Al₂PAs (No. 8), (010) facet, 17.9 Å film
functional: GGA-PBEsol
electron affinity χ: 4.53 eV

Sr2ZrRuO6 (I4/m)
functional: revPBE
net magnetization: 0.20 μB/atom

CaHBr (P4/nmm), sheet, 1 layer
functional: PBEsol+D3(BJ)
electron affinity χ: 2.86 eV

HfPt3S3Te3Se2, sheet
functional: GGA-PBE
remark: doubtful: it includes the strain energy of another functional's geometry
enthalpy of mixing from the two-dimensional end members HfPt₃S₃Se₅ and HfPt₃S₃Te₅ of the same structure type: -4.507 meV atom⁻¹

W2MoCrN4 (P-3m1), neutral W vacancy, 32-atom cell, from the pure elements
functional: r2SCAN+rVV10
remark: doubtful: it includes the strain energy of another functional's geometry
ΔE_f: -1.05 eV

Ca₂Si₂AsP₂Br₃ (No. 8)
functional: PET-OMat-S (machine-learned potential)
remark: doubtful: the cell and its end members may not have kept one structure
energy relative to the composition-weighted average of Ca₂Si₂As₃Br₃ and Ca₂Si₂P₃Br₃ in their Cm forms: 0.882 meV atom⁻¹

marcasite-type osmium diphosphide
functional: PET-MAD-S 1.6 (machine-learned potential)
cell volume per atom: 14.7 Å³ per atom
measured: volume = 14.45 Å³/atom (120 K, diffraction)

geikielite (MgTiO3) (R-3), (0001) surface, 4.6 Å film
functional: GGA-PBEsol
VBM depth below vacuum: 5.00 eV

platinum dibismuthide (No. 157), Pb dopant on a Bi site (site 3 of 3), 5.56% Pb
functional: GGA-PBEsol
density of electronic states g(E) within roughly 0.4 eV on either side of the Fermi level: 0.424 states/eV per atom

Li2NbBiO6 (R-3), (11-20) surface, 10.4 Å film
functional: HSE06@PBE
electron affinity χ: 6.05 eV

TiRu3O8 (Cmmm), Cl substituting for O (site 3 of 3), 1 in 16
functional: GGA-PBE
remark: doubtful: it includes the strain energy of another functional's geometry
substitution energy: 2.38 eV

HfNbAlC (P-6m2)
functional: RPBE
density of electronic states g(E) within roughly 0.4 eV on either side of the Fermi level: 0.322 states/eV per atom

Pb₂SeTe (No. 166)
functional: GGA-PBEsol
calculated energy gap: 0.42 eV
measured: PbSe0.5Te0.5 (alloy, Fm-3m): band gap = 0.3 eV (300 K, optical gap)

GaInSe₂ (No. 8), two-dimensional crystal, 1 layer
functional: r2SCAN+D3(BJ)
remark: doubtful
VBM depth below vacuum: 6.19 eV

fcc gold, (110) facet, 11.4 Å film
functional: r²SCAN
density of electronic states g(E) within roughly 0.2 eV on either side of the Fermi level: 0.324 states/eV per atom

Ti (Im-3m)
functional: r²SCAN
density of electronic states g(E) within roughly 0.4 eV on either side of the Fermi level: 2.165 states/eV per atom

Tl₃NSeS₂ (No. 8)
functional: r²SCAN
remark: doubtful: it includes the strain energy of another functional's geometry
energy relative to the composition-weighted average of Tl₃NSe₃ and Tl₃NS₃ in their R3m forms: -3.263 meV atom⁻¹

NiRuGe₂ (No. 4), (100) facet, 4.8 Å film
functional: GGA-PBEsol
remark: doubtful: it includes the strain energy of another functional's geometry
γ_surf: 1.64 J m⁻²

strontium titanium trioxide (No. 160)
functional: GGA-PBEsol
cell volume per atom: 11.8 Å³ per atom
measured: SrTiO3 (Pm-3m): volume = 11.91 Å³/atom (diffraction)

GaBN₂ (No. 156), (11-20) facet, 7.2 Å film
functional: DFT-LDA
VBM depth below vacuum: 5.53 eV

SnHfO₄ (No. 31)
functional: HSE06@PBE
calculated energy gap: 4.09 eV

Pt₄O₄SeS₃ (No. 156)
functional: vdW-DF-cx
cell volume per atom: 14.1 Å³ per atom

boron monophosphide (No. 194), two-dimensional crystal, 3 layers
functional: rev-vdW-DF2
electron affinity χ: 5.14 eV

MgZn4Te5 (R3m), (11-20) surface, 6.5 Å film
functional: WC
electron affinity χ: 3.51 eV